According to HSE06, a RbGaP(010) slab (No. 12) (4.0 Å thin film) has an electron affinity (EA) of 1.2 eV.
According to r2SCAN, a Cd atom occupying an In lattice site in ordered YSc0.5In0.5N2 (No. 25) (1/4 substitution) has an a of 3.359 angstrom, a b of 4.797 angstrom, a cell parameter along the c axis of 6.647 angstrom, an avg. dopant–NN distance (6 neighbors) of 2.423 angstrom and a lattice volume change on a per-atom basis of 0.269 %.
At the rev-vdW-DF2 level, a neutral P vacancy (next to 2 B) in Ga3BNP3 (No. 38) (calculated in a cell of 32 atoms) shows a calculated gap between the highest occupied and lowest unoccupied levels of 0.000 eV.
At the HSE06 level, a Zn atom occupying a Bi lattice site in Bi2Ge3O9 (No. 176) (1/4 substitution) (remark: doubtful) shows a total spin magnetic moment of the cell of 1 μ_B.
At the r2SCAN level, a neutral Zn vacancy in Nb2Zn3Ga (No. 166) (calculated in a cell of 24 atoms) shows an average displacement of first-nearest-neighbor atoms away from the defect site of -0.138 angstrom and a maximum change in position of a host atom of 0.183 angstrom.
According to r2SCAN+rVV10, a nanosheet of ordered GeS0.25Se0.75 (No. 36) (layer count 2) (remark: doubtful) has an electron affinity (EA) of 3.6 eV.
At the rVV10 level, VHf2Se6 (No. 162) shows a mean density of states in a window of roughly ±0.4 eV centred on EF of 0.472 states/eV per atom, a spin polarization P close to the Fermi level of 72.11 % and a largest atomic spin magnetic moment of 1.352 μ_B.
At the optB88-vdW level, the (110) surface of MgIrRhAl (F-43m) (8.5 Å film) (remark: doubtful) shows a mean density of states in a window of roughly ±0.2 eV centred on EF of 0.590 states/eV per atom.
At the r2SCAN level, Pb2CdSnTe4 (No. 160) shows a V/N of 32 Å³ per atom.
At the OFR2 level, a SrZn3(11-20) slab (No. 166) (6.5 Å thin film) shows a mean density of states in a window of roughly ±0.2 eV centred on EF of 0.637 states/eV per atom.
At the PBEsol level, A15 Zr3Au (No. 223) shows a V/N of 20 Å³ per atom. Experimentally, it has a volume of 20.64 Å³/atom (diffraction).
At the HSE06 level, a Bi2SSe2(001) slab (No. 62) (11.5 Å thin film) shows an E_vac − E_VBM of 5.9 eV.
According to r2SCAN, neutral antisite Nb on the Mo sublattice (site 2 of 5) in NbWMo14 (No. 123) (32-site supercell, all Δμ = 0 relative to the elemental phases) has an E_form of -0.4 eV.
At the r2SCAN level, CsO3Cl (No. 160) shows a V/N of 19 Å³ per atom. Measurements on CsO3Cl (R3m) find a volume of 19.67 Å³/atom (298 K, diffraction).
According to PBEsol, an Al atom occupying a Ge lattice site (site 2 of 7) in Ge7SSe3Te3 (No. 8) (1/28 substitution) has a substitution energy of -0.2 eV.
At the r2SCAN level, an orthorhombic perovskite YInO3(001) slab (10.9 Å thin film) shows a calculated min. direct gap of 2.478 eV.
According to r2SCAN, Ti3Nb3Ge4 (No. 38) has an enthalpy of formation of -0.7 eV/atom.
At the rVV10 level, a neutral Te vacancy in Hf3S5Te (No. 157) (54-site supercell, all Δμ = 0 relative to the elemental phases) (remark: doubtful) shows an E_form of 2.4 eV.
According to BEEF-vdW, a Cs2IrClBr5(100) slab (No. 107) (14.7 Å thin film) has a mean density of states in a window of roughly ±0.2 eV centred on EF of 0.820 states/eV per atom, a spin polarization P close to the Fermi level of -86.29 % and a largest atomic spin magnetic moment of 0.639 μ_B.
According to PBEsol, LaCu2InO4 (No. 164) has a calculated largest Eg near the Fermi energy of 0.304 eV and a calculated gap between the highest occupied and lowest unoccupied levels of 0.304 eV.
According to HSEsol+SOC, CsHIF7 (No. 2) has a calculated energy band gap of 6.0 eV.
According to r2SCAN, a Ni3Fe(11-20) slab (No. 166) (4.9 Å thin film) has a net spin moment of 1.3 Bohr magnetons per atom.
According to HSE06, an In atom occupying a Mg lattice site in MgSn2 (No. 189) (1/12 substitution) (remark: doubtful: it includes the strain energy of another functional's geometry) has a substitution energy of 0.1 eV.
According to LDA, an UPd2Ge2(100) slab (No. 139) (4.1 Å thin film) (remark: not the ground state; doubtful: it includes the strain energy of another functional's geometry) has a surface energy per unit area of 1.6 J/m².
According to HSE06, a MgSnGe2O6(001) slab (No. 15) (10.7 Å thin film) has a surface energy per unit area of 0.7 J/m².
According to optPBE-vdW, Cl substituting for S (site 5 of 5) in Sn4S5SeTe2 (Pm) (1 in 10) (remark: doubtful: it includes the strain energy of another functional's geometry) has a substitution energy of -0.6 eV.
According to r2SCAN, a neutral C interstitial in Ta6AlGe (Pm-3) (32-atom cell, from the pure elements) has an E_form of 0.9 eV.
According to r2SCAN, neutral O in an interstitial position in ScZr2ZnN (No. 123) (calculated in a cell of 30 atoms) has a maximum change in position of a host atom of 0.269 angstrom.
According to SOGGA, a Pt2CuAl(100) slab (No. 139) (8.0 Å thin film) has a mean density of states in a window of roughly ±0.2 eV centred on EF of 0.451 states/eV per atom.
At the PBEsol level, Ta2WMn (No. 51) shows a mean density of states in a window of roughly ±0.2 eV centred on EF of 0.540 states/eV per atom, a modulus of rigidity (Hill average) of 109.3 GPa, a Hill-averaged Young's modulus of 287.3 GPa, a Hill-averaged Poisson ratio of 0.314, an isotropic aggregate VP of 4.968 km s⁻¹ and a shear sound speed (polycrystalline) of 2.589 km s⁻¹.
At the r2SCAN level, N substituting for O (site 6 of 8) in MgCd2ZnO4 (Cm) (12.5% N) shows a total spin magnetic moment of the cell of 1 μ_B and a largest atomic spin magnetic moment of 0.648 μ_B.
According to r2SCAN+D3(BJ), Mo3Zn2N (No. 213) has an enthalpy of formation of -0.2 eV/atom.